Calculations on Cu4InGaAl2S8 (Amm2) with WC (remark: doubtful: it includes the strain energy of another functional's geometry) yield a formation enthalpy of -0.69 eV per atom. With MVS, we obtain for triclinic tetrathiafulvalene (C6H4S4) (at a pressure of 4.5 GPa) a reciprocal of the direction-averaged inverse hole effective mass of 1.580 m0. Calculations on monoclinic FeCd2SeTe2 (C2/m, #12) with PBEsol yield a magnetization M of 0.04 μ_B/atom. With HSE06, we obtain for tetragonal Mg2GeO4 (I4/mmm, #139) a formation enthalpy of -2.04 eV per atom. Calculations on rhombohedral MgSc2SiSe6 (R-3, #148) with SevenNet-l3i5 (machine-learned potential) yield a shear modulus (VRH average) of 26.85 GPa, an E_VRH of 68.59 GPa, a stiffness matrix element C11 of 81.43 GPa, a stiffness matrix element C12 of 32.70 GPa, a stiffness matrix element C13 of 34.83 GPa and a stiffness matrix element C33 of 96.64 GPa. Calculations on LaCuNiGe2 (I-4m2) with MACE-MPA-0 (machine-learned potential) yield a formation enthalpy of -0.62 eV per atom. With HSE06, we obtain for MgZn3STe3 (Amm2) (+2% uniaxial strain along [100]) a mean atomic volume of 27.9 A^3/atom. With PET-OMat-S (machine-learned potential), we obtain for orthorhombic SiNiGe (Pnma, #62) a shear modulus (VRH average) of 56.03 GPa, an E_VRH of 143.8 GPa, a Poisson's ratio ν_H in the Hill approximation of 0.283, a polycrystalline P-wave velocity of 5.530 km s⁻¹, a polycrystalline transverse sound velocity of 3.043 km s⁻¹ and a Debye temperature from elastic constants of 413.3 K. Calculations on tetragonal Sr2RuS4 (I4/mmm, #139) with PBEsol yield a D(E) averaged from about 0.2 eV below to about 0.2 eV above E_F of 0.669 states/eV per atom. Calculations on tetragonal CoAu5 (P4/mmm, #123) with LDA yield a D(E) averaged from about 0.2 eV below to about 0.2 eV above E_F of 0.782 states/eV per atom, a spin polarization ratio near the Fermi energy of -67.20 %, a highest spin moment of any atom of 1.698 Bohr magnetons, a magnetocrystalline anisotropy energy (positive for an easy axis) of 0.060 meV per atom, a uniaxial magnetocrystalline anisotropy constant K_u (positive for easy axis) of 0.598 MJ/m³ and a m_L (most magnetic element) of 0.069 Bohr magnetons. With PBEsol, we obtain for trigonal U2AsN2 (P-3m1, #164) a magnetization M of 0.55 μ_B/atom. With PET-OMat-S (machine-learned potential), we obtain for orthorhombic NiIr2Cu5 (Pmmm, #47) a formation enthalpy of 0.10 eV per atom. Calculations on orthorhombic B5Al3PSb7 (Pmm2, #25) (-2.4% uniaxial deformation along [100], cell otherwise fixed) with MACE-MPA-0 (machine-learned potential) yield a strain-induced change in total energy of 5.353 meV per atom and a σ_uniaxial (tensile > 0) of -3.442 GPa. With LDA, we obtain for orthorhombic C2N2 (Pbca, #61) (at a pressure of 1 GPa) an average electron effective mass of 2.20 m0. With SCAN0, we obtain for NiAs-type MgS (P63/mmc) a mean atomic volume of 17.4 A^3/atom. Measurements on MgS (Fm-3m) find a volume of 17.61 Å³/atom (diffraction). Calculations on zinc-blende InN (at a pressure of 5 GPa) with optB86b-vdW yield a computed VBM–CBM gap of 0.00 eV. Measurements on InN (zincblende, F-43m) at ambient pressure find a band gap of 0.61 eV (direct). With r²SCAN, we obtain for rhombohedral Ag6Si (R-3m, #166) a D(E) averaged from about 0.2 eV below to about 0.2 eV above E_F of 0.253 states/eV per atom. Calculations on tetragonal Al7PSb6 (I-4m2, #119) with PBEsol yield a reciprocal of the direction-averaged inverse hole effective mass of 0.190 m0. With PBEsol, we obtain for tetragonal Nb4CrCN4 (I4mm, #107) a crystal density of 7.914 g/cm3, an average nearest-neighbour interatomic distance of 2.105 Å, an a of 3.082 Å, a c of 21.72 Å and an average nearest-neighbor distance at the 6-coordinate Nb site of 2.185 Å. With r²SCAN, we obtain for tetragonal NaLiRaSnSe4 (I-4, #82) (-2.4% (001) biaxial strain, out-of-plane dimension fixed) an optical transition energy (median) of 5.858 eV, a strain-induced change in total energy of 9.797 meV per atom and an average in-plane stress (tensile positive) of -2.355 GPa. With N12, we obtain for PbSrPBr (R3m) a lowest ω_opt(Γ) (< 0 if imaginary) of 60.64 cm^-1. With PBEsol, we obtain for tetragonal K2TeO2F4 (I4/m, #87) (at the lattice parameters of Rb2TeO2F4) a shear modulus (VRH average) of 7.11 GPa, an E_VRH of 17.16 GPa, a stiffness matrix element C44 of 7.84 GPa, a polycrystalline transverse sound velocity of 1.502 km s⁻¹ and a Debye temperature from elastic constants of 187.2 K. With r²SCAN, we obtain for rhombohedral Cd4ZnSeTe4 (R3m, #160) a formation enthalpy of -0.58 eV per atom. Calculations on rhombohedral GeCl3 (R-3, #148) (at a pressure of 3 GPa) with r²SCAN+D3(BJ) yield a mean atomic volume of 24.8 A^3/atom.